K2MnCrS4 in I-4 by PBE => mean atomic volume 26 Å^3/atom
LiBO2 in Pmc21 by r2SCAN => mean atomic volume 7 Å^3/atom [observed: LiBO2 (P21/c): volume = 9.26 Å³/atom (diffraction)]
Cl5CsLi4 in P2/m, #10 by PBE => mean atomic volume 22 Å^3/atom
InSrTe3Tl3 in Fmm2, #42 by r2SCAN+rVV10 => mean atomic volume 33 Å^3/atom
Ag2Gd in I4/mmm, #139 by PBE => mean atomic volume 22 Å^3/atom [observed: volume = 21.84 Å³/atom (diffraction)]
LaNaO6V2 in P4mm, #99 by r2SCAN+U => mean atomic volume 11 Å^3/atom
B4Li3N5 in Cm, #8 by r2SCAN => mean atomic volume 9 Å^3/atom
NaOCN in R3m by r2SCAN => mean atomic volume 14 Å^3/atom [observed: volume = 13.93 Å³/atom (diffraction)]
LiMnPdSi in F-43m, #216 by r2SCAN => mean atomic volume 14 Å^3/atom
CaGa2P2 in P63/mmc, #194 by HSE06 => mean atomic volume 21 Å^3/atom
BRuU in Pnma, #62 by r2SCAN => mean atomic volume 14 Å^3/atom
BaVS3 in C2/c by r2SCAN => mean atomic volume 23 Å^3/atom [observed: BaVS3 (P63/mmc): volume = 21.97 Å³/atom (diffraction)]
Na2O5WZn in P4/nmm, #129 by r2SCAN => mean atomic volume 13 Å^3/atom
Cl3FeRb in Cmmm, #65 by r2SCAN+U+rVV10 => mean atomic volume 24 Å^3/atom
H2Ho in Fm-3m, #225 by r2SCAN => mean atomic volume 11 Å^3/atom [observed: volume = 11.48 Å³/atom (diffraction)]
CW2 in Pnma, #62 by r2SCAN => mean atomic volume 12 Å^3/atom